According to r²SCAN, La3Ru2Zn (space group P4/mmm) has a cell volume per atom of 23.9 Å3/atom.
Measurements on CsMgPO4 (P21/c) find a volume of 16.86 Å³/atom (200 K, diffraction). At the r²SCAN level, monoclinic CsMgPO4 (cesium magnesium phosphate) (space group #14) shows a cell volume per atom of 17.1 Å3/atom.
As measured, Ti5O9 (P-1) has a volume of 10.61 Å³/atom (diffraction). At the r²SCAN+U level, Magnéli phase Ti5O9 shows a cell volume per atom of 10.7 Å3/atom.
At the r²SCAN level, tetragonal HfFe4B4 (space group #137) shows a cell volume per atom of 9.2 Å3/atom.
According to r²SCAN+rVV10, monoclinic CeAg3Br7 (space group #8) has a cell volume per atom of 31.7 Å3/atom.
As measured, Ta3Sb (Pm-3n) has a volume of 18.24 Å³/atom (diffraction). According to r²SCAN, A15 Ta3Sb has a cell volume per atom of 18.3 Å3/atom.
According to r²SCAN, tetragonal AuSi2As4 (space group #121) has a cell volume per atom of 21.8 Å3/atom.
According to r²SCAN, tetragonal LaMgNiSn2 (space group #129) has a cell volume per atom of 23.2 Å3/atom.